DFT results

formula, symmetry, case, method, result
SnCdAg₂TeSe₃, No. 8, -, r2SCAN+rVV10, density 5.84 g/cm³; energy above competing phases 42 meV/atom; cohesive energy 3.05 eV/atom
Ga3AsTeSe2, Cm, -, r2SCAN+rVV10, formation energy -0.51 eV per atom
MgTi3Co4, R-3m, (0001) surface, RPBE, adsorption energy of N by RPBE -1.66 eV
PdZr₅Sb₃, No. 193, -, DFT-r2SCAN, bulk modulus 125 GPa
In₂ZnGeN₄, No. 7, -, DFT-HSE06, calculated band gap 1.66 eV
ZnCa₂Ge, No. 11, -, DFT-r2SCAN, volume 24.9 Å³ per atom
Pt6ZnIn, Fm-3m, -, DFT-r2SCAN, volume 15.5 Å³ per atom
Ti₆Bi₇PrO₂₄, No. 1, -, "the Hubbard-I limit (on PBEsol, with multiplets scaled to measurement)", "f ion's valence in the Hubbard-I limit 3; energy to bring an electron from the filled bands into the f shell, in the Hubbard-I limit 5.2 eV"
Nb₈Ta, No. 139, -, DFT-PBEsol, net magnetic moment 0.00 μB per atom
PrAsO3, P21/m, -, r2SCAN+rVV10, bulk modulus 119 GPa
NaCu9Ge4, I4/mcm, -, DFT-r2SCAN, mean energy of a set of vacancies 0.48 eV
CaGa₂O₇B₂, No. 155, -, DFT-HSE06, formation energy -2.45 eV per atom
Nb₃Ta₂C₄, No. 12, Niᵢ, DFT-r2SCAN, binding energy of one added Ni atom -1.80 eV; volume that one added Ni atom takes up 11.5 Å³; change of the cell's net moment with one Ni atom added 0.00 μB
lithiowodginite (Ta₃LiO₈), -, -, "the study of doping limits (r2SCAN, against HSE06's band edges)", n-type doping limit below the conduction-band bottom 0.02 eV; p-type doping limit above the valence-band top 2.14 eV
Hf₈Cr₈CuAg₇S₃₂, No. 42, "gap: HSE06, wavelength: 589, thickness: 500", r2SCAN with independent particles and HSE06's gap, spread of the onset of absorption between polarisations 0.16 eV; absorption coefficient at 589 nm 5.34 per μm; limiting solar efficiency of a film 500 nm thick 26.9 %; electronic permittivity by independent particles 8.39
Mo₂₀B₁₁Cl, No. 89, no spin, DFT-r2SCAN, density 9.00 g/cm³; cohesive energy 5.92 eV/atom; states at Fermi level 0.554 per eV per atom